DFT results

- Cd3Zn5S5Se3 (space group Pm), I atom occupying a Se lattice site (next to 3 Cd and 1 Zn), 1 in every 6 substituted: r²SCAN+rVV10 substitutional energy 1.8 eV
- WMo2VTe8 (space group Pmm2), P atom occupying a Te lattice site (site 3 of 4), 1 in every 16 substituted: HSE06 hybrid DFT net magnetic moment of the simulation cell (spin only) 1 μB, maximum local spin moment 1.392 μB
- La3Ag3Zn8 (space group C2/m), neutral vacancy on the La sublattice (site 2 of 2), periodic cell with 28 atoms: WC electronic DOS in a window of about ±0.4 eV centered on the Fermi energy 0.572 states/eV per atom
- cotunnite lead dichloride: DFT (PBEsol) E_f -1.2 eV/atom [expt.: formation enthalpy = -359 kJ/mol (standard enthalpy quoted from a thermochemical table)]
- Y2ScNiCu2Al3 (space group Amm2), neutral Sc-on-Y antisite, 36-atom cell, from the pure elements: SevenNet-0 (machine-learned potential) defect formation energy -0.1 eV
- In8P5As2Sb (space group Amm2), Se substituting for As (site 2 of 2), 25% Se: r2SCAN meta-GGA cell parameter a 8.572 Å, cell length b 8.575 Å, unit-cell edge length c 12.13 Å, doped-site bond distance d_avg, averaged over the 4 nearest neighbours 2.733 Å, volumetric strain based on volume per atom 1.301 %
- RhGeTe (space group Pbca): HSE06 hybrid DFT computed smallest direct gap 0.842 eV
- TiRh3 (space group Pm-3m), Au atom occupying a Rh lattice site, 1 in every 24 substituted: DFT (PBEsol) electronic DOS in a window of about ±0.4 eV centered on the Fermi energy 0.845 states/eV per atom